compound, space group, case, functional, remark, result, experiment
Mg2Y6N, Fm-3m, -0.8% biaxial strain in the (001) plane, DFT-r2SCAN, -, "density of states within about 0.2 eV of the Fermi level 0.792 states/eV per atom; energy relative to the unstrained cell 1.052 meV/atom; mean in-plane stress, positive in tension -0.787 GPa", -
trigonal Li2 N2 Th1, P-3m1, -, DFT-HSE06, -, volume 13 Å³ per atom, Li2 N2 Th1 (P-3): volume = 13.11 Å³/atom (diffraction)
tetragonal As2 Ge1 Pb1, I-42d, -, OFR2, -, energy of formation 0.1 eV per atom, -
hexagonal ordered Hf0.5Zr0.5, P-6m2, -, DFT (LDA), -, density of states within about 0.2 eV of the Fermi level 0.999 states/eV per atom; mean Fermi velocity 2.929 10⁵ m/s, -
trigonal Bi1 P1 Rb2 Sn2, P3m1, -, DFT-r2SCAN, -, bulk modulus 25 GPa, -
orthorhombic La1 Se4 Sr3, Cmmm, -, DFT-r2SCAN, -, volume 30 Å³ per atom, -
rhombohedral Mo2 Ni1 W1, R-3m, -, vdW-DF-cx, doubtful: it includes the strain energy of another functional's geometry, energy of formation 0.3 eV per atom, -
orthorhombic Ag1 Ca4 N2 Ti1, Amm2, in the unit cell of Ca4AgSnN2, SOGGA, -, density of states within about 0.2 eV of the Fermi level 0.524 states/eV per atom; spin polarisation near the Fermi level 38.15 %; largest spin moment on one atom 1.662 μB, -
hexagonal tantalum diboride, -, uniaxially strained by +3.6% along [11-20], DFT-r2SCAN, -, volume 9 Å³ per atom, unstrained TaB2 (P6/mmm): volume = 8.98 Å³/atom (diffraction)
YSc3Sb3Te, Imma, -, PET-OMat-S (machine-learned potential), -, volume 27 Å³ per atom, -
CaYPt2Ga, Imm2, -, HISS, -, volume 21 Å³ per atom, -
trigonal S2 Se1 Te1 Zn4, P3m1, uniaxially strained by +2% along [0001], PBEsol+D3(BJ), doubtful: the gap is so narrow that the bands may be crossed or inverted, theoretical band gap 0.1 eV, -